TaNbO5 (Cm), (001) biaxial strain, ε = -2.25%; r²SCAN; volume: 17.2 Å³/atom
Hg2SSe (Amm2); rVV10; DOS near EF (about ±0.2 eV): 0.412 states/eV per atom; average vF: 5.329 10⁵ m/s
AgCuS (Cmcm), (001) biaxial strain, ε = -1.5%; GGA-PBE; a: 3.914 angstrom; unit cell dimension b: 6.735 angstrom; c-axis length: 8.580 angstrom; mass density: 5.976 g/cc; mean nearest-neighbour (NN) spacing: 2.310 angstrom; shortest Cu–neighbor distance in the first coordination shell: 2.242 angstrom [observed: AgCuS (Cmcm): a = 4.06, b = 6.66, c = 7.99 Å (diffraction, on the paper's own axes); unstrained AgCuS (stromeyerite, Cmcm): density 6.26 g/cm³ (calculated from X-ray cell)]
cubic PbTiO3, optimization started from an orthorhombic Pmmm cell; MS2 (remark: doubtful: it includes the strain energy of another functional's geometry); ΔHf: -2.45 eV per atom [observed: PbTiO3 (P4mm): formation enthalpy -1195 kJ/mol (298 K)]
Ga3Al3AsP5 (P1), sheared by +4.5% between the [100] and [001] axes; HSE06@PBE; theoretical bandgap energy: 1.93 eV
Ta4CrGe2Si (I4/mcm); GGA-PBE; maximum spin magnetic moment on a single atom: 1.900 Bohr magnetons
rock salt ZnO (Fm-3m); GGA-PBE; mean electronic dielectric constant ε∞: 5.534 [observed: ZnO (wurtzite, P63mc): electronic permittivity 3.75]
rock salt ZrN; r²SCAN; volume: 12.1 Å³/atom [observed: volume 11.99 Å³/atom (diffraction)]
CrNbF6 (I4/mmm); PBE+U; volume: 18.0 Å³/atom [observed: volume 16.22 Å³/atom (293 K, diffraction)]
TiV2RuO6 (R3); PW91; DOS near EF (about ±0.2 eV): 0.409 states/eV per atom; electron spin polarization in an energy window around EF: 94.63 %; maximum spin magnetic moment on a single atom: 1.719 Bohr magnetons
CoCu3 (R-3m); PET-OMat-S (machine-learned potential); wavenumber of the lowest-lying optical phonon at the Brillouin zone centre (negative if imaginary): 83.62 cm-1
Ti5W3 (Im-3m); PET-OMat-S (machine-learned potential); volume: 16.3 Å³/atom
TaW4C5 (P-6m2); MACE-MPA-0 (machine-learned potential) (remark: without LO-TO splitting); highest phonon wavenumber at q = 0 (without LO–TO splitting): 636 cm-1
ordered Mg0.5Zn0.5O (P3m1), +3% biaxial (0001) strain at constant perpendicular cell length; GGA-PBE; strain-induced change in total energy: 18.32 meV/atom; average in-plane normal stress (+ tensile, − compressive): 7.669 GPa
AlTaO4 (C2/c), (001) biaxial strain, ε = +2.25%; HSE06@PBE; theoretical minimum direct band gap: 5.438 eV
Ni3Fe (R-3m); EAM (force field); volume: 11.1 Å³/atom [observed: Ni3Fe (Pm-3m): volume 11.14 Å³/atom (diffraction)]
Cs2AuAsI6 (I4/mmm); GGA-PBEsol; volume: 37.9 Å³/atom
SrAl2ZrO6 (R32), pressure: 4 GPa; MACE-MPA-0 (machine-learned potential); volume: 10.3 Å³/atom
B8 MgTe, pressure: 3 GPa; GW (G₀W₀@PBE); theoretical bandgap energy: 1.53 eV [observed: MgTe (phase not stated) at ambient pressure: band gap 3.49 eV]
ordered W0.75Mo0.25O3 (P4mm), pressure: 16 GPa; GGA-PBEsol; volume: 12.8 Å³/atom
rhombohedral BaTiO3, -4.5% uniaxial deformation along [0001], cell otherwise fixed; PW91; strain-induced change in total energy: 21.07 meV/atom; uniaxial normal stress (compression negative): -11.69 GPa
MnCo4Ni3 (P-4m2); MEAM (force field); modulus of rigidity (Hill average): 79.40 GPa; E_Hill: 209.3 GPa; C11: 271.3 GPa; C12: 152.9 GPa; C13: 152.4 GPa; C33: 264.8 GPa
WMo3S2Se6 (P3m1); PBE+rVV10L (remark: doubtful: it includes the strain energy of another functional's geometry); ΔHf: -0.71 eV per atom
ZrVMo2 (P2/m); r²SCAN; DOS near EF (about ±0.2 eV): 1.095 states/eV per atom; average vF: 4.052 10⁵ m/s
Fe2SbPSe6, 2D sheet; DFT-LDA (remark: doubtful); work function: 4.73 eV
Sc2GeSb2Se7 (P-3m1), +1.5% biaxial strain in the (0001) plane, other dimensions held; rev-vdW-DF2; CBM effective mass: 0.26 mₑ
Ga3Li (Pm-3m), -1.6% biaxial strain in the (111) plane; PET-OMAD-S (machine-learned potential); strain-induced change in total energy: 2.004 meV/atom; average in-plane normal stress (+ tensile, − compressive): -1.399 GPa
Sr3ScNbO7 (I4mm); GGA-PBE; CBM effective mass: 0.43 mₑ
ZnSnO2 (Imma), pressure: 2 GPa; GGA-PBE; volume: 16.8 Å³/atom
Sc4In3N7 (R-3m), R-3m ordering, 43% unlike pairs; DFT-LDA; theoretical minimum direct band gap: 1.819 eV
BiSbSTe2 (R3m); PBEsol+D3(BJ) (remark: doubtful: the gap is so narrow that the bands may be inverted); CBM effective mass: 0.26 mₑ
SiGe5N8 (Pm), +1.5% biaxial strain in the (010) plane, other dimensions held; r²SCAN; mean nearest-neighbour (NN) spacing: 1.820 angstrom; shortest Si–neighbor distance in the first coordination shell: 1.755 angstrom; maximum first-shell bond length around silicon: 1.791 angstrom